Computed values

When trigonal InGaSTe (#164) (biaxial ε<sub>∥</sub> = -1%, (0001) plane) is calculated with PET-MAD-S 1.6+D3(BJ) (machine-learned potential) (remark: without LO-TO splitting), the top zone-centre optical mode is 298 cm⁻¹.
We ran r2SCAN on PtTe2 (P-3m1) (+0.5% uniaxial strain along [11-20]) (remark: without LO-TO splitting) and found that its top zone-centre optical mode is 168 cm⁻¹.
When ZnAl2O4 (Fd-3m) is measured, the highest zone-centre phonon is 758 cm⁻¹ (single crystal, Raman). When orthorhombic ZnAl<sub>2</sub>O<sub>4</sub> (#63) is calculated with HISS (remark: without LO-TO splitting), the top zone-centre optical mode is 803 cm⁻¹.
We ran PBEsol on tetragonal CaGeN (#129) (+1% [001] uniaxial strain) (remark: without LO-TO splitting) and found that its top zone-centre optical mode is 715 cm⁻¹.
We ran HSE06+D3(BJ) on AcF2I (P-3m1) (-2.4% uniaxial strain along [1-100], other dimensions held) (remark: without LO-TO splitting) and found that its top zone-centre optical mode is 360 cm⁻¹.
We ran GAM on cubic Zr<sub>3</sub>N<sub>4</sub> (biaxial ε<sub>∥</sub> = +1%, (110) plane) (remark: without LO-TO splitting) and found that its top zone-centre optical mode is 646 cm⁻¹.
When tetragonal BaFeCoP<sub>2</sub> (#119) is calculated with HSE06 (remark: without LO-TO splitting), the top zone-centre optical mode is 421 cm⁻¹.
We ran PBEsol on monoclinic AuVO<sub>3</sub> (#8) (remark: without LO-TO splitting) and found that its top zone-centre optical mode is 972 cm⁻¹.
When tetragonal YCu<sub>2</sub>GeSi (#107) is calculated with HSE12s (remark: without LO-TO splitting), the top zone-centre optical mode is 383 cm⁻¹.
When rhombohedral ordered AlAs<sub>0.2</sub>Sb<sub>0.8</sub> (#160) (applied [0001]–[11-20] shear of +0.75%) is calculated with HSE06 (remark: without LO-TO splitting), the top zone-centre optical mode is 363 cm⁻¹.
We ran LDA on PbHg2ZnTe4 (P3m1) (remark: without LO-TO splitting) and found that its top zone-centre optical mode is 175 cm⁻¹.
When orthorhombic Fr<sub>3</sub>CsPt<sub>2</sub>H<sub>4</sub> (#38) (biaxial ε<sub>∥</sub> = -1.5%, (100) plane) is calculated with HISS (remark: without LO-TO splitting), the top zone-centre optical mode is 2005 cm⁻¹.